Computed values

Formula; Space group; Theory; Cell volume per atom [Å3/atom]; experiment
Na3In2Hf4N8F; P-3m1; DFT-HSE06; 13; -
Mn3SnGe2; P6/mmm; DFT-r2SCAN; 17; -
Ta9Ir8AuGa2Si7; I-4m2; DFT-r2SCAN; 18; -
RuS; P6_3/mmc; DFT-r2SCAN; 14; -
ScNb3O6; R-3; DFT-HSE06; 14; -
CsBa2Pd2Si15; Imma; DFT-r2SCAN; 21; -
K3TeSeSCl; Pm; r²SCAN+rVV10; 32; -
LuHfN2; I4_1/amd; DFT-PBEsol; 12; -
Re6OsPt; P-6m2; DFT-r2SCAN; 15; -
Hg3W4Mo2Se12; C2/m; r²SCAN+rVV10; 22; -
TmAgGeTe3; P3m1; r²SCAN+rVV10; 28; -
VW6O12; P1; DFT-r2SCAN; 13; -
Zn2AuInTe4; Pc; r²SCAN+rVV10; 30; -
BaTi2O3F4; Fmm2; r²SCANh; 15; -
Ca3HgTi4O12; P2_1/m; r²SCANh; 11; -
Cd3Zn2TeSe4; Imm2; r²SCAN+rVV10; 27; -
Pd4Zn2As; P4/mmm; DFT-r2SCAN; 15; -
Na2CdSnS4; Pmn2_1; r²SCAN+rVV10; 27; -
Zr3Nb2Si3O; P6_3/mcm; DFT-r2SCAN; 16; -
In2Ti5O12; C2/m; revTPSS; 12; -
ScB12; Fm-3m; DFT-r2SCAN; 8; volume 7.80 Å³/atom (diffraction)
Ba2Si5O12; P2_13; r²SCAN0; 11; -
Cd4SiAs4; P2_1; r²SCAN+rVV10; 24; -
VTc; Pm-3m; DFT-PBEsol; 13; volume 13.77 Å³/atom (diffraction)
LiZnTiWO6; R3; r²SCAN+rVV10; 10; -
BaPb4Se5; I4/m; r²SCAN+rVV10; 30; -
W2Si3O12; R-3c; r²SCAN0; 14; -
ScRu2Si2; I4/mmm; DFT-r2SCAN; 16; -
IrAlGe; F-43m; DFT-r2SCAN; 17; -
CaPt3O6; C2/m; DFT-r2SCAN; 14; -
K2SiS4; P-1; DFT-r2SCAN; 27; -
KCoMn2O6; Cmcm; r²SCAN+U; 13; -